* tetragonal perovskite BaTiO3, +3% biaxial strain in (100), no Poisson relaxation: DFT (PBEsol) theoretical smallest direct gap 2.295 eV; vs experiment: unstrained BaTiO3 (tetragonal, P4mm): smallest direct gap 3.05 eV (single crystal, 298 K, from k^2 extrapolation, optical absorption edge)
* InAlPAs [P3m1], -2.4% biaxial strain in the (0001) plane, other dimensions held: HSE06@PBE theoretical smallest direct gap 1.411 eV
* Cd2TeSe [No. 115], (001) biaxial strain, ε = -3%: HSE06 hybrid DFT theoretical smallest direct gap 1.202 eV
* LiNbO3 [C2/m]: PBE0@PBE theoretical smallest direct gap 6.187 eV; vs experiment: LiNbO3 (R3c): smallest direct gap 4.0 eV (single crystal, 298 K, direct transition)
* cubic SrF2 [No. 225], (110) biaxial strain, ε = -0.5%: HSEsol theoretical smallest direct gap 9.101 eV
* MnPS3 [C2/m], +3.6% shear strain between [010] and [100]: DFT-LDA theoretical smallest direct gap 0.861 eV; vs experiment: unstrained MnPS3 (C2/m): band gap 3.0 eV
* Cs2TiCl6 [Fm-3m]: HSE06 hybrid DFT theoretical smallest direct gap 3.638 eV
* CsLaO2 [P4mm]: DFT-LDA theoretical smallest direct gap 1.217 eV